{"formula": "KNiMnSbO₆", "sg": "P6₃22, hexagonal", "xc": "r2SCAN+U", "bulk elastic modulus [GPa]": 63}
{"formula": "Ni₃BeSi₂", "sg": "P3̄m1, trigonal", "xc": "DFT (r2SCAN)", "shear modulus G [GPa]": 70, "Young's modulus of elasticity [GPa]": 189}
{"formula": "In2Ga4Al2SbAs7", "sg": "Pm", "xc": "r2SCAN+rVV10", "E_f [eV per atom]": -0.41}
{"formula": "LiPa₃O₈", "sg": "I4/mmm, tetragonal", "xc": "DFT (r2SCAN)", "V/N [Å³/atom]": 12.6}
{"formula": "SrSi(BO₃)₂", "sg": "Ibam, orthorhombic", "xc": "a learned potential, on slabs that it relaxed and DFT didn't", "average surface energy of the equilibrium crystal shape from slabs relaxed with a machine-learned potential rather than DFT [J m⁻²]": 0.48, "area fraction of the dominant facet family in the Wulff shape (MLIP-relaxed slabs, no DFT relaxation) [%]": 49, "equilibrium morphology flatness from MLFF-optimised slabs without DFT re-optimisation": 1.67, "elongation of the Wulff polyhedron based on surface slabs relaxed by a machine-learned force field instead of DFT": 1.15, "Wulff particle sphericity Ψ (surface slabs relaxed by a machine-learning force field, not DFT)": 0.80}
{"formula": "ZnIn2SnN4", "sg": "Pmn21", "case": "(010) surface", "xc": "r2SCAN+rVV10", "surface energy γ [J m⁻²]": 1.70}
{"formula": "Ni₃PdB₂", "sg": "Fmm2, orthorhombic", "case": "(110)-oriented surface, non-spin-polarized", "xc": "DFT (r2SCAN)", "surface energy γ [J m⁻²]": 1.98}
{"formula": "Fe2PtSi", "sg": "F-43m", "case": "(110) surface", "xc": "DFT (r2SCAN)", "surface energy γ [J m⁻²]": 1.61}
{"formula": "Hg3BeSe4", "sg": "I-42m", "xc": "HSE06 with spin-orbit coupling where it matters, at 300 K", "hole density-of-states effective mass (HSE06) [mₑ]": 0.46}
{"formula": "PtTe", "sg": "R3̄m, rhombohedral", "experiment": "volume 22.65 Å³/atom (diffraction)", "xc": "r2SCAN+rVV10", "V/N [Å³/atom]": 23.8}
{"formula": "Tl₃Cu₇Mg₁₆Al₆Se₃₂", "sg": "P4̄2m, tetragonal", "xc": "r2SCANh", "net magnetic moment μ [μB/atom]": 0.00}
{"formula": "VTc₂As", "sg": "Fm3̄m, cubic", "case": "(210)-oriented surface", "xc": "r2SCAN+rVV10", "E_vac − EF [eV]": 4.53}
{"formula": "BaCu₃Ni₃Mn(P₂O₇)₄", "sg": "P2, monoclinic", "xc": "r2SCAN+U", "V/N [Å³/atom]": 11.2}
{"formula": "Cu₁₆Cd₈GeSi₈Te₇S₂₄", "sg": "Cm, monoclinic", "case": "(112̄)-oriented surface", "xc": "DFT (r2SCAN)", "surface energy γ [J m⁻²]": 0.46}
{"formula": "BiGaTeO₆", "sg": "P312, trigonal", "case": "(0001)-oriented surface", "xc": "DFT (r2SCAN)", "remark": "may be polar", "surface energy γ [J m⁻²]": 2.17}
{"formula": "RhSn₂", "sg": "I4/mcm, tetragonal", "case": "(211)-oriented surface", "xc": "DFT (r2SCAN)", "E_vac − EF [eV]": 4.42}